Simulation summary

## Al3GaP2As2 in Amm2, no. 38
HISS results
theoretical smallest direct gap: 2.443 eV

## stannite copper zinc germanium sulfide
SG4 results
theoretical smallest direct gap: 0.489 eV
experimental value: band gap = 2.25 eV (stannite, 300 K, direct)

## radium zirconium tin oxide (Ra2ZrSnO6) in Fm-3m, no. 225, (001)-plane biaxial strain: +2%, cell clamped out of plane
LC-ωPBE results
theoretical smallest direct gap: 10.71 eV

## α-MgH2 in P42/mnm, at 3 GPa
r2SCAN meta-GGA results
theoretical smallest direct gap: 5.414 eV

## MgZn3S3Te in P3m1, no. 156
HSE06 hybrid DFT results
theoretical smallest direct gap: 1.052 eV

## YInSc2Al2N6 in Cm, no. 8
HSE06 hybrid DFT results
theoretical smallest direct gap: 2.627 eV

## AlBN2 in P3m1, no. 156, shear strain of +4.5% between the [11-20] and [1-100] directions
HSE06 hybrid DFT results
theoretical smallest direct gap: 6.316 eV

## SrGeP2O8 in C2/m, no. 12
SCAN+rVV10 results
theoretical smallest direct gap: 5.345 eV

## barium arsenide (Ba3As2) in P-3m1, no. 164
HSE06 hybrid DFT results
theoretical smallest direct gap: 1.094 eV

## B6AsP3Sb2 in P1, no. 1
mBJ results
theoretical smallest direct gap: 1.392 eV

## TiSn3S3Se5 in P3m1, no. 156, -0.8% uniaxial deformation along [1-100]
HISS results
remark: doubtful: the cells may differ in a second way, such as a distortion that only some of them made, so their differences needn't come from the stated change
theoretical smallest direct gap: 1.430 eV

## scandium indium aluminum oxide (ScIn2AlO6) in C2/m, no. 12
HSE06 hybrid DFT results
theoretical smallest direct gap: 3.226 eV

## Be2Si2P3Bi in C2, no. 5
HSEsol results
theoretical smallest direct gap: 1.203 eV

## SrCaSc2Sb2O2 in Pmm2, no. 25
PBEsol0+SOC results
theoretical smallest direct gap: 0.800 eV

## CsAuPbTe2 in Cmme
HSE06 hybrid DFT results
theoretical smallest direct gap: 1.211 eV

## cadmium mercury sulfide (Cd2HgS3) in Cmc21, no. 36
optB86b-vdW results
theoretical smallest direct gap: 0.516 eV

## PbHfO3 in R3m
HSE06 hybrid DFT results
theoretical smallest direct gap: 4.131 eV
experimental value: PbHfO3 (perovskite, Pbam): band gap = 3.4 eV (optical measurement)

## SnSiO4 in I-4, no. 82, P = 10 GPa
DFT-LDA results
theoretical smallest direct gap: 3.080 eV

## Cu3AgCl4 in I-42m
DFT (PBEsol) results
theoretical smallest direct gap: 0.396 eV

## tin silicide (SnSi5) in P3m1, no. 156
HSE06 hybrid DFT results
theoretical smallest direct gap: 1.099 eV
hole mass (harmonic mean over directions): 0.203 m_e

## ZnAl4Sb4S in R3m, no. 160, shear strain of +2.25% between the [0001] and [1-100] directions
DFT-LDA results
theoretical smallest direct gap: 0.280 eV

## Sr2BiSbO6 in R-3
DD-RSH-CAM results
theoretical smallest direct gap: 5.134 eV

## ZnGa4P4S in R3m, no. 160, in the CdGa4P4S lattice
HSE06 hybrid DFT results
theoretical smallest direct gap: 2.223 eV

## cadmium zinc oxide (CdZn3O4) in R-3m, no. 166
HSE06 hybrid DFT results
theoretical smallest direct gap: 1.944 eV
experimental value: CdZn3O4 (alloy, P63mc): band gap = 2.46 eV (film, near-band-edge luminescence)